Simulation summary

Q: What does perturbation theory (r2SCAN) give for Ba$_3$Al$_2$Sb$_4$ in Pnnm (temperature: 900, bands: hse06, carriers: holes, doping: 19)?
A: The AMSET input high-frequency relative permittivity is 10.0.

Q: What does r²SCAN give for BaCaTaN$_3$ in P2$_1$/c?
A: The magnetic moment per atom is 0.00 Bohr magnetons per atom.

Q: What does r²SCAN give for the V$_4$CAs$_3$ (10-11) surface in P6$_3$/mmc?
A: The E$_{surf}$ is 1.92 J/m².

Task: estimate the r2SCAN+rVV10 result for the PbSnGe$_2$Te$_4$ (01-18) surface in R3m.
Answer: E$_{surf}$ 0.36 J/m²

Task: estimate the r2SCAN+U result for MnTaNbO$_6$ in P2$_1$2$_1$2.
Answer: density ρ 6.63 g/cm^3 and decomposition energy ΔE$_d$ (compound minus competing phases) 0 meV/atom

Q: What does r²SCAN give for Ba$_4$SrSn$_5$O$_{15}$ in P4/mmm?
A: The E$_{form}$ is -2.46 eV/atom.

Task: estimate the r2SCAN, from the optical spectrum result for Pd2GaVO4 in R-3m.
Answer: free-carrier plasma frequency ω$_p$ 3.26 eV

Q: What does r²SCAN give for the low-temperature argyrodite Cu$_8$GeS$_6$ (012) surface (remark: may be polar)?
A: The E$_{surf}$ is 0.33 J/m².

Q: What does r²SCAN give for Pd7Se2 in P21/c?
A: The G-modulus is 33 GPa and the modulus of elasticity is 92 GPa.

In the lab, CaPd5 (P6/mmm) shows a volume of 16.15 Å³/atom (diffraction).
Q: What does r²SCAN give for CaPd5 in P6/mmm?
A: The cell volume per atom is 17.9 Å³ per atom.

Task: estimate the r2SCAN+U result for Pt$_2$TiO$_6$ in C2/m.
Answer: G-modulus 61 GPa and modulus of elasticity 164 GPa

Task: estimate the r²SCAN result for Zr$_2$WN$_2$ in I4/mmm.
Answer: compression modulus 272 GPa